DFT results

formula	space group	case	experiment	theory	remark	result
WTaSe$_{2}$Te$_{2}$	P3m1	under biaxial strain of -0.5% in the (0001) plane	-	v2-sregTM	-	mean density of states in a window of roughly ±0.2 eV centred on E$_{F}$ 0.494 states/eV per atom
Sn$_{3}$HfS$_{3}$Se$_{5}$	P3m1	+1.5% [11$\bar{2}$0] uniaxial strain, lateral dimensions fixed	-	MGGAC	-	calculated min. direct gap 1.670 eV
PtNaO$_{6}$I	P312	-	-	DFT-r2SCAN	-	formation energy per atom -0.8 eV per atom
indium copper antimonide InCuSb$_{2}$	Cmmm	-	-	DFT-r2SCAN	-	mean density of states in a window of roughly ±0.2 eV centred on E$_{F}$ 0.429 states/eV per atom; free-carrier plasma energy averaged over all directions 6.625 eV; (ρλ)_avg over directions 11.59 10⁻¹⁶ Ω m²
vanadium molybdenum sulfide VMoS$_{4}$	Pm	lattice fixed to that of ZrMoS$_{4}$	-	HSE06+D3(BJ)	without LO-TO splitting	highest phonon wavenumber at q = 0 (without LO–TO splitting) 410 cm-1
lanthanum zinc palladium oxide La$_{2}$ZnPdO$_{6}$	R$\bar{3}$	-	-	DFT-HSE06	-	formation energy per atom -2.2 eV per atom
Sc-Zr compound ScZr$_{2}$	I4/mmm	-	-	DFT (LDA)	doubtful	mean Fermi speed 2.389 10⁵ m/s
SbGa$_{3}$N$_{2}$As$_{2}$	P3m1	-	-	DFT-HSE06	-	formation energy per atom 0.0 eV per atom
cesium indium phosphide Cs$_{2}$InP	Amm2	-	-	PBEsol+D3(BJ)	-	volume per atom 37 A^3/atom
GePb$_{3}$C$_{3}$Sn	Cm	-	-	DFT-r2SCAN	-	mean density of states in a window of roughly ±0.4 eV centred on E$_{F}$ 0.083 states/eV per atom; largest normal-mode wavenumber at the simulation cell's Brillouin-zone center 547.7 cm-1
lead selenide PbSe$_{2}$	I4/mcm	at 1 GPa	-	SOGGA	-	calculated bandgap energy 0.0 eV
TaAg$_{3}$SSe$_{3}$	R3m	-	-	BLYP	-	hole conductivity effective mass (directional harmonic mean) 0.687 m0
tin oxide SnO$_{2}$	Fddd	-	SnO2 (P42/mnm): volume 11.91 Å³/atom (diffraction)	DFT-PBEsol	-	volume per atom 14 A^3/atom
BiPS$_{2}$I$_{2}$	Pm	lattice fixed to that of BiPSe$_{2}$I$_{2}$	-	rVV10	-	wavenumber of the lowest-lying optical phonon at the Brillouin zone centre (negative if imaginary) -234.4 cm-1
IBr$_{3}$	P$\bar{1}$	-	-	HSE06+D3	-	calculated bandgap energy 2.3 eV
ordered In$_{0.6}$Ga$_{0.2}$Al$_{0.2}$P	R3m	-	-	DFT-HSE06	doubtful: it includes the strain energy of another functional's geometry	formation energy per atom -0.4 eV per atom
Ti3Sn	Cmcm	-	-	DFT-PBEsol	-	formation energy per atom -0.4 eV per atom
ordered CdSe$_{0.5}$Te$_{0.5}$	I$\bar{4}$2d	at 1.5 GPa	-	MS1	-	volume per atom 31 A^3/atom
D022 Al$_{3}$V	-	uniaxially strained by +1.6% along [100]	-	DFT-r2SCAN	without LO-TO splitting	highest phonon wavenumber at q = 0 (without LO–TO splitting) 393 cm-1
magnesium sulfide MgS	P4$_{2}$/mnm	under biaxial strain of -1% in the (110) plane	unstrained MgS (Fm-3m): volume 17.61 Å³/atom (diffraction)	DFT-PBEsol	-	volume per atom 23 A^3/atom
ordered Rb$_{0.5}$K$_{0.5}$PF$_{4}$	C2	-	-	DFT-PBEsol	-	bulk modulus K 14 GPa
2H-CuScO$_{2}$	P6$_{3}$/mmc	shear strain of +2.25% between the [0001] and [11$\bar{2}$0] directions	unstrained CuScO2 (phase not stated): optical gap 3.3 eV	DFT-HSE06	-	calculated bandgap energy 3.7 eV
CaSnTeO6	P312	-	-	DFT-HSE06	-	calculated bandgap energy 4.6 eV
magnesium aluminum tin oxide MgAl$_{2}$SnO$_{6}$	P$\bar{3}$m1	-	-	r²SCAN+D3(BJ)	-	calculated bandgap energy 0.6 eV
ZnSeSC$_{2}$O$_{6}$F$_{6}$	R3	-	-	r²SCAN+D3(BJ)	-	density 3.018 g/cm³; nearest-neighbor distance averaged over all atoms 1.471 Å; a-axis length 4.992 Å; lattice parameter c 31.39 Å; avg. distance from S to its 3 NNs 1.456 Å; avg. distance from Se to its 3 NNs 1.630 Å
CaTiNi2	P4/mmm	-	-	MACE-MPA-0 (machine-learned potential)	without LO-TO splitting	highest phonon wavenumber at q = 0 (without LO–TO splitting) 204 cm-1
Rb2TiCl4Br2	I4/mmm	-	-	r²SCAN+rVV10	doubtful	hole conductivity effective mass (directional harmonic mean) 1.226 m0
bismuth niobium oxide BiNbO$_{4}$	C2/c	-	BiNbO4 (Pnna): highest zone-centre phonon 894 cm⁻¹ (powder, Raman scattering at room temperature)	MACE-MPA-0 (machine-learned potential)	without LO-TO splitting	highest phonon wavenumber at q = 0 (without LO–TO splitting) 713 cm-1
Ta-Ir-Au compound TaIrAu	Imm2	-	-	DFT-PBEsol	-	formation energy per atom -0.4 eV per atom
TaO$_{2}$F	Imma	-	-	HSE06+BSE	-	exciton binding energy (lowest direct state) 0.573 eV; energy of the lowest optically active exciton 3.605 eV; 589 nm refractive index with excitonic contributions included 2.118
Ag-Au compound Ag$_{2}$Au	I4/mmm	under biaxial strain of +3% in the (001) plane	-	DFT (LDA)	-	mean density of states in a window of roughly ±0.2 eV centred on E$_{F}$ 0.272 states/eV per atom; mean Fermi speed 11.92 10⁵ m/s; mean biaxial stress (tension positive) 1.183 GPa
Y-In-Zn compound Y$_{4}$InZn	P4/mmm	lattice fixed to that of Y$_{4}$AuZn	-	DFT (LDA)	-	mean density of states in a window of roughly ±0.2 eV centred on E$_{F}$ 1.165 states/eV per atom